DFT results

Task: estimate the rigid-ion Morse (force field) result for O6 Sr2 Ti1 Zr1 in Fm-3m.
Answer: mean atomic volume 13 Å3/atom

Q: What does PBE+D3(BJ) give for BiSbSeTe2 in C2/m?
A: The mean atomic volume is 31 Å3/atom.

Task: estimate the GGA-PBE result for Pd4Al3Si in R3.
Answer: mean atomic volume 15 Å3/atom

Task: estimate the GGA-PBEsol result for B2 RuAl in Pm-3m (+0.75% biaxial strain in the (111) plane).
Answer: mean atomic volume 13 Å3/atom
In the lab, unstrained RuAl (Pm-3m) shows a volume of 13.39 Å³/atom (diffraction).

Q: What does vdW-DF-cx give for Ni1 Pd1 Pt1 Ru1 in Pmmm?
A: The mean atomic volume is 14 Å3/atom.

Q: What does GGA-PBEsol give for K3TeF in Pm-3m (+1.2% biaxial strain in the (001) plane)?
A: The mean atomic volume is 29 Å3/atom.

Q: What does GFN1-xTB (tight binding) give for Al6 N1 P5 in P31m ((0001) biaxial strain, ε = -1.2%)?
A: The mean atomic volume is 19 Å3/atom.

Task: estimate the GGA-PBEsol result for NaCl-type GaP.
Answer: mean atomic volume 16 Å3/atom
In experiments on GaP (F-43m), the volume is 20.24 Å³/atom (diffraction).